First-principles data

Crystal & Symmetry & System & Theory & Remark & Result & measured \\
\hline
MgLa₂SnO₆ & R3̄ & +2.4% uniaxial strain parallel to [0001] & HSE06 & without LO-TO splitting & highest zone-center phonon 680 cm⁻¹ & unstrained MgLa2SnO6 (P21/c): highest zone-centre phonon = 668.6 cm⁻¹ (powder, Raman) \\
ZrTiSi & P6̄2m & - & HSE06 & - & formation energy -0.89 eV per atom & - \\
Ti₂PtPd & P4/mmm & - & EAM (force field) & - & elastic constant C44 57.12 GPa; Poisson's ratio (Hill average) 0.397; longitudinal speed of sound in a polycrystal 4.332 km/s; transverse speed of sound in a polycrystal 1.790 km/s; elastic Debye temperature 237.6 K & - \\
Au₂SiSe₃ & Cmc2₁ & - & rVV10 & doubtful: it relaxed to a cell whose proportions differ from the given one's by over 8% & theoretical smallest direct gap 1.171 eV & - \\
Sr₂MnO₂Cl₂ & I4/mmm & - & r2SCAN+rVV10 & - & volume 18.3 Å³ per atom & - \\
Mg₂TaN₃ & C2/c & - & PET-MAD-S 1.6+D3(BJ) (machine-learned potential) & - & volume 12.1 Å³ per atom & - \\
TiIrGe & P6̄m2 & - & HSE06 & - & volume 14.8 Å³ per atom & - \\
LiCdPTe₄ & I4̄ & - & optB88-vdW & - & bulk modulus 21 GPa & - \\